DFT results

Compound & Space group & Case & experiment & Theory & Volume per atom [Å³/atom] \\
\hline
Li1 Se2 Sm1 & #166 & - & - & DFT-PBE & 24.3 \\
Sr$_{9}$Ca$_{4}$ & No. 87 & spin polarisation off & - & DFT-PBE & 50.2 \\
GdFeNi$_{5}$Si$_{4}$ & No. 38 & - & - & DFT-r2SCAN & 12.6 \\
Th$_{2}$Pa$_{2}$U & No. 12 & - & - & DFT-PBE & 27.0 \\
Hf$_{2}$VCo$_{5}$B$_{2}$ & No. 127 & - & - & DFT-r2SCAN & 11.4 \\
Fe$_{2}$O$_{2}$F & No. 15 & - & - & r2SCAN+rVV10 & 10.5 \\
BaCuZnAs$_{2}$ & No. 66 & - & - & DFT-r2SCAN & 21.9 \\
HfCoB & Pnma & - & - & DFT-PBE & 11.9 \\
PtI$_{3}$Cl & No. 2 & - & - & r2SCAN+rVV10 & 33.0 \\
Ba$_{2}$Ca$_{2}$Fe$_{4}$O$_{9}$ & No. 123 & - & - & DFT-r2SCAN & 13.3 \\
spinel Co2TiO4 & Fd-3m & - & - & r2SCAN+U+rVV10 & 10.7 \\
RbSnIO6 & P6322 & - & - & DFT-r2SCAN & 17.1 \\
perovskite-type rubidium niobate & No. 38 & - & volume = 13.63 Å³/atom (300 K, diffraction) & DFT-r2SCAN & 13.8 \\
tungsten digermanide & No. 139 & - & - & DFT-r2SCAN & 15.1 \\
SrTe$_{2}$O$_{7}$ & No. 74 & - & - & DFT-r2SCAN & 13.8 \\
iron(III) chloride & No. 12 & - & FeCl3 (R-3): volume = 23.12 Å³/atom (diffraction) & r2SCAN+U & 31.4 \\
tungsten disulphide & No. 6 & - & WS2 (R3m): volume = 17.74 Å³/atom (diffraction) & DFT-PBE & 21.6 \\
magnesium hexafluorostannate & No. 148 & - & - & DFT-r2SCAN & 13.4 \\
vanadyl difluoride & No. 80 & - & - & r2SCAN+U & 16.2 \\
Gd$_{6}$FeBi$_{2}$ & No. 189 & - & volume = 28.45 Å³/atom (270 K, diffraction) & r2SCAN+rVV10 & 28.6 \\
Cu$_{3}$O$_{4}$ & No. 14 & - & - & DFT-HSE06 & 10.3 \\
CoS2 & C2/m & - & CoS2 (Pa-3): volume = 14.16 Å³/atom (295 K, diffraction) & DFT-PBEsol & 13.9 \\
Mg$_{2}$ScO$_{2}$(BO$_{3}$) & No. 10 & - & - & DFT-PBE & 10.3 \\
RbVF$_{3}$ & No. 221 & - & volume = 14.63 Å³/atom (diffraction) & r2SCAN+rVV10 & 14.4 \\